First-principles data

[PET-OMat-S (machine-learned potential)] HfNb2Si6 [C222] (remark: without LO-TO splitting): highest zone-center phonon frequency = 382 cm-1
[DFT-PBE] VCrCl6, sheet, +1% uniaxial strain in its plane, at right angles to a shortest lattice vector (remark: doubtful: the cells may differ in a second way, such as a distortion that only some of them made, so their differences needn't come from the stated change): energy relative to the unstrained cell = -3.470 meV/atom, uniaxial stress, positive in tension = 0.399 N/m
[DFT-PBEsol] MoNaSO [R3m]: lattice constant a = 3.054 Å, lattice constant c = 19.88 Å, density = 5.179 g/cm³, mean distance to the nearest neighbour = 2.268 Å
[DFT-PBEsol] Al2PSb [P-4m2]: shear modulus (Hill average) = 36.00 GPa, Young's modulus (Hill average) = 91.70 GPa, elastic constant C11 = 123.9 GPa, elastic constant C12 = 28.89 GPa, elastic constant C13 = 50.62 GPa
[DFT-PBE] cotunnite-type ZrO2: volume = 10.3 Å³/atom; vs lab value: ZrO2 (P21/c): volume = 11.73 Å³/atom (298 K, diffraction)
[DFT-PBE] GaAlNAs [Pmm2], +1.5% uniaxial strain along [100], other dimensions held: energy relative to the unstrained cell = 1.784 meV/atom, uniaxial stress, positive in tension = 2.425 GPa
[GW (G0W0 from PBE)] Al2PAs [P3m1]: computed band gap = 1.91 eV
[GW (G0W0 from PBE)] AlBN2 [P3m1], at 4 GPa: computed band gap = 5.55 eV
[PET-OMat-S+D3(BJ) (machine-learned potential)] O3-RuNaO2, uniaxial strain ε = -1.5% along [0001]: energy relative to the unstrained cell = 0.967 meV/atom, uniaxial stress, positive in tension = -1.922 GPa
[MACE-MPA-0 (machine-learned potential)] Hf2BiNaO6 [P4mm] (remark: without LO-TO splitting): highest zone-center phonon frequency = 764 cm-1
[MACE-MPA-0 (machine-learned potential)] ordered AuAl1.25Ga0.75 [P-42m], P-42m ordering, 58% unlike pairs: lowest optical phonon at the zone centre (negative if imaginary) = 63.76 cm⁻¹
[PW91] PtTiN2 [R-3m]: density of states within about 0.2 eV of the Fermi level = 0.624 states/eV per atom, mean Fermi velocity = 3.823 10⁵ m/s
[DFT-PBEsol] ordered AlAs0.8Sb0.2 [I-4m2] (remark: without LO-TO splitting): highest zone-center phonon frequency = 374 cm-1
[rev-vdW-DF2] tetragonal FeTe [P4/nmm]: density of states within about 0.2 eV of the Fermi level = 0.724 states/eV per atom, mean Fermi velocity = 2.886 10⁵ m/s, spin polarisation near the Fermi level = 15.66 %, largest spin moment on one atom = 1.967 μB; vs lab value: ordered moment = 2 μB (for Fe, approximate, slightly off-stoichiometric)
[rev-vdW-DF2] MoTi3Se4Te4 [P3m1], constrained to the W3MoSe4Te4 lattice: density of states within about 0.4 eV of the Fermi level = 0.613 states/eV per atom
[MACE-MPA-0 (machine-learned potential)] VRbCl3 [P63/mmc], +0.75% biaxial strain parallel to (0001): energy relative to the unstrained cell = 0.340 meV/atom, mean in-plane stress, positive in tension = 0.255 GPa
[DFT-PBEsol] AlLuP2 [P3m1], constrained to the ScAlP2 lattice (remark: without LO-TO splitting): highest zone-center phonon frequency = 430 cm-1
[DFT-PBE] RuHfSr2O6 [I4/m], +2.4% strain along the [110] axis, no transverse cell relaxation: mean distance to the nearest neighbour = 2.151 Å, shortest distance from O to its first shell of neighbours = 1.997 Å, longest distance from O to its first shell of neighbours = 2.107 Å
[DFT-r2SCAN] α-CoSO4, +2.4% biaxial strain parallel to (100): lattice constant a = 5.112 Å, lattice constant b = 8.048 Å, lattice constant c = 6.654 Å, density = 3.760 g/cm³, mean distance to the nearest neighbour = 1.563 Å, shortest distance from S to its first shell of neighbours = 1.459 Å; vs lab value: CoSO4 (Cmcm): a = 5.198 Å (298 K, powder X-ray diffraction, on the paper's own axes); unstrained CoSO4 (α, Cmcm): density = 3.86 g/cm³ (298 K, crystallographic)
[DFT-r2SCAN] WZrN [P4/nmm]: volume = 14.5 Å³/atom
[DFT-PBEsol] ordered Ge0.25Si0.75 [P-6m2], -0.75% biaxial strain parallel to (11-20): lowest optical phonon at the zone centre (negative if imaginary) = 62.60 cm⁻¹
[TPSS] W2CuMgO8 [P2]: density of states within about 0.4 eV of the Fermi level = 0.190 states/eV per atom, spin polarisation near the Fermi level = -90.82 %, largest spin moment on one atom = 0.648 μB
[rev-vdW-DF2] ordered Sn0.5Ge0.5Se0.25S0.5Te0.25 [Pm], uniaxial strain ε = -1.6% along [001]: longest distance from Te to its first shell of neighbours = 2.915 Å, mean transverse strain = 0.437 %
[HSE06@PBE] 3R-WS2 [R3m], -2.25% biaxial strain in the (0001) plane, other dimensions held: computed band gap = 1.34 eV; vs lab value: unstrained WS2 (3R, R3m): optical gap = 2.07 eV
[DFT-PBE] chalcopyrite InCuS2 [I-42d], -2% biaxial strain parallel to (100): energy relative to the unstrained cell = 4.097 meV/atom, mean in-plane stress, positive in tension = -1.465 GPa
[DFT-PBE] ordered ScAl0.5Ga0.5O3 [R3], +1.2% biaxial strain parallel to (0001): mean electron effective mass = 0.61 m_e
[PBE+rVV10L] ordered In0.5Ga0.5Te [I222]: volume = 29.8 Å³/atom
[DFT-PBEsol] Ga2La [P6/mmm], constrained to the YGa2 lattice: mean distance to the nearest neighbour = 2.647 Å, mean distance from the La site to its 12 nearest neighbours = 3.139 Å
[SevenNet-l3i5 (machine-learned potential)] Ga6SbAs5 [P3m1], +1.5% biaxial strain parallel to (11-20): energy relative to the unstrained cell = 3.478 meV/atom, mean in-plane stress, positive in tension = 1.485 GPa
[SevenNet-0 (machine-learned potential)] NiHfGe2Si2 [F222]: lowest optical phonon at the zone centre (negative if imaginary) = -67.17 cm⁻¹
[DFT-PBE] Ga2InYO6 [R3], constrained to the ScInGa2O6 lattice: mean distance to the nearest neighbour = 1.988 Å, mean distance from the Y site to its 6 nearest neighbours = 2.256 Å
[MACE-MPA-0 (machine-learned potential)] ZnBeS2 [P-6m2]: formation energy = -0.64 eV/atom